Computed values

r2SCAN predicts that Zr4CoPd [P4/mmm] (using the Ti4CoPd cell parameters) has a computed band gap of 0.00 eV. ωB97X predicts that Ga4TeS3 [P3m1] has a computed smallest direct gap of 5.175 eV. PBEsol gives Mg2VO4 [C2/m] a computed band gap of 0.18 eV. r2SCAN gives SnSiO4 [Cmmm] (-1% uniaxial strain along [001]) a longest distance from O to its first shell of neighbours of 2.282 Å and a mean transverse strain of 0.303 %. r2SCAN gives zinc-blende HgSe [F-43m] (-1% strain applied along the [111] axis) a volume of 29.4 Å³ per atom. In experiments on unstrained HgSe (F-43m), the volume is 28.07 Å³/atom (diffraction). AM05 gives CaCdOS [P63mc] a computed smallest direct gap of 1.771 eV. HSE06 predicts that Sr3NF3 [P21/m] has a computed band gap of 2.64 eV. HSEsol gives Sc2ZrTiCu8 [I4/mmm] (on the lattice of Sc2ZrTiAg8) a net moment of 0.11 μB per atom. r2SCAN gives Zr4BiAs3Se4 [Cm] a volume of 21.7 Å³ per atom. MS-PBEl predicts that ZnSiO3 [Pm-3m] has an energy of formation of -1.62 eV per atom. Experiment gives ZnSiO3 (phase not stated) a formation enthalpy of -1260 kJ/mol, or -2.612 eV/atom (298 K). HSE06 predicts that LaHg3Al [I4mm] (biaxial ε_∥ = +0.5%, (001) plane) has a lowest optical phonon at the zone centre (negative if imaginary) of 35.83 cm⁻¹. r2SCAN gives CaHg2Cd2S5 [Imm2] a lowest optical phonon at the zone centre (negative if imaginary) of 21.01 cm⁻¹.